crystal & symmetry & case & theory & remark & result & experimental value \\
\hline
monoclinic Al$_3$Ga$_5$P$_3$As$_4$Sb & Pm & - & hybrid DFT (HSE06) & - & formation enthalpy -0.5 eV per atom & - \\
tetragonal In$_4$Ga$_3$AlP$_8$ & P$\bar{4}$m2 & - & rev-vdW-DF2 & - & directional harmonic mean hole mass ⟨1/m$_h$*⟩⁻¹ 0.173 m_e & - \\
tetragonal AgAlSiS$_4$ & I$\bar{4}$ & - & hybrid DFT (HSE06) & - & calculated smallest direct gap 4.149 eV & - \\
tetragonal Na$_2$LiNbS$_4$ & P$\bar{4}$2m & - & DFT (r2SCAN) & - & formation enthalpy -1.3 eV per atom & - \\
güggenite (MgCu$_2$O$_3$) & - & - & DFT (r2SCAN) & - & average volume per atom 10 Å^3/atom & volume 9.94 Å³/atom (diffraction) \\
TiTeHI & R3m & - & rVV10 & - & average volume per atom 21 Å^3/atom & - \\
In2S3 & Fddd & - & DFT (r2SCAN) & - & static dielectric constant ε$_0$ 25 & In2S3 (β, I41/amd): static permittivity 13.5 (300 K, n-type) \\
rhombohedral Ga$_5$PAs$_3$Sb & R3m & - & DFT (PBEsol) & - & elastic stiffness constant C$_{44}$ 35.85 GPa; Hill-averaged Poisson ratio 0.254; estimated Vickers hardness (empirical correlation) 5.883 GPa; longitudinal wave velocity of the polycrystalline aggregate 4.778 km s⁻¹; transverse elastic wave velocity in the polycrystal 2.743 km s⁻¹; Θ$_D$ (elastic) 317.6 K & - \\
rhombohedral B$_7$N$_6$Sb & R3m & - & DFT (LDA) & doubtful: it includes the strain energy of another functional's geometry & formation enthalpy -1.0 eV per atom & - \\
orthorhombic KZrF$_5$ & Immm & (001) plane strained biaxially by -1.5%, remaining dimensions unchanged & r2SCAN+SOC & - & E$_{strain}$ 3.365 meV atom⁻¹; average in-plane stress (tensile positive) -1.866 GPa & - \\
Zn2STe & R3m & +3.6% shear strain between [0001] and [1-100] & DD-r2SCANH & - & calculated smallest direct gap 1.551 eV & - \\
monoclinic InGa$_2$BSb$_3$P & Cm & constrained to the InGa$_2$BAs$_3$P lattice & DFT (r2SCAN) & - & electronic DOS in a window of about ±0.2 eV centered on the Fermi energy 0.091 states/eV per atom & - \\